Calculated properties

CsCl-type AgSc, spin polarisation off by r2SCAN → ΔHf -0.3 eV per atom; vs observed: AgSc (Pm-3m): formation enthalpy = -52.5 kJ/mol
orthorhombic copper zinc germanium sulfide, (010) face by r2SCAN → VBM depth below vacuum 5.1 eV
monoclinic GeLaSe₃ (P2₁/c), (100) face by r2SCAN → specific surface energy 0.4 J m⁻²
cubic Na₃SbTe₃ (P2₁3) by HSE06 → calculated VBM–CBM gap 2.1 eV
La7Y24AlO48 (R-3) by HSE06 → mean atomic volume 15 Å3/atom
monoclinic Mg₃MnNi₃O₈ (C2/m) by r2SCAN+U → magnetic moment per atom 0.1 μ_B/atom
monoclinic BiHgSb (C2/m), (010) face by r2SCAN+rVV10 → workfunction 4.2 eV
orthorhombic ZnSiN2 (Pna21) by a hybrid's calculation of manganese's light (HSE06 ΔSCF on r2SCAN+U's structure, scaled to measurement) → Mn²⁺ emission energy 2.052 eV